Computed values

At the MACE-MPA-0 (machine-learned potential) level, CoMnCr$_{4}$Se$_{8}$ [#216] (remark: not the ground state) shows a Voigt–Reuss–Hill shear modulus of 22.72 GPa, a VRH Young's modulus of 61.02 GPa, an elastic constant C$_{11}$ of 89.24 GPa, an elastic constant C$_{12}$ of 52.33 GPa, an elastic constant C$_{44}$ of 26.11 GPa and a Poisson's ratio ν$_{H}$ in the Hill approximation of 0.343. At the BEEF-vdW level, Sn3NbGa2N2 [P3m1] shows a density of states N(E) averaged over approximately E$_{F}$ ± 0.2 eV of 0.415 states/eV per atom. According to GGA-PBEsol, SrCaGe$_{2}$TeS$_{3}$ [#6] (remark: doubtful) has a hole eff. mass (directional harmonic avg.) of 1.273 mₑ. At the HSE level, TaB$_{4}$ [#194] (remark: without LO-TO splitting) shows a highest-frequency Γ mode without LO–TO splitting of 954 cm-1. According to r²SCAN, MgCdGe$_{2}$P$_{3}$As [#1] (+3% uniaxial strain parallel to [010]) has a total (electronic + ionic) dielectric constant of 13. At the HSE level, Pb$_{3}$Hg$_{2}$Se$_{5}$ [#160] shows a computed bandgap energy of 1.0 eV. According to GGA-PBEsol, BaTeI [#71] has an E$_{f}$ of -1.6 eV per atom. Experiment gives Si0.5Ge0.5 (diamond-type random alloy, Fd-3m) a highest zone-centre phonon of 490 cm⁻¹ (film, 300 K, Raman scattering). At the GGA-PBEsol level, SiGe [#38] (remark: without LO-TO splitting) shows a highest-frequency Γ mode without LO–TO splitting of 469 cm-1. At the HSE level, YAgSe$_{2}$ [#12] (under biaxial strain of -0.5% in the (010) plane) shows a computed minimum vertical band gap of 2.627 eV. At the TM level, LuTaN2 [P63/mmc] shows a computed bandgap energy of 0.0 eV. According to PET-OMat-S+D3(BJ) (machine-learned potential), Ba$_{2}$AlNbO$_{6}$ [#225] (+1.2% uniaxial strain parallel to [111]) has a total energy per atom referenced to zero strain of 1.680 meV/atom and an axial stress under uniaxial loading (tensile positive) of 3.477 GPa. At the PET-OMat-S (machine-learned potential) level, ScCu$_{2}$GaO$_{4}$ [#164] shows a bulk modulus B$_{0}$ of 139 GPa. At the PET-MAD-S 1.6 (machine-learned potential) level, InB$_{4}$NP$_{4}$ [#160] (with the lattice vectors of InB$_{4}$NAs$_{4}$) (remark: without LO-TO splitting) shows a highest-frequency Γ mode without LO–TO splitting of 816 cm-1. At the WC level, BiInSb2Te6 [Imm2] shows a volume per atom of 32 Å^3/atom. According to WC, Ba$_{2}$Cu$_{3}$S$_{5}$ [#65] has a density of states N(E) averaged over approximately E$_{F}$ ± 0.2 eV of 0.353 states/eV per atom. Experiment gives unstrained V2O5 (Pmmn) a smallest direct gap of 2.3 eV (powder, diffuse reflectance). At the r2SCANh level, α-V$_{2}$O$_{5}$ [#59] (under biaxial strain of -3% in the (100) plane) shows a computed minimum vertical band gap of 3.203 eV.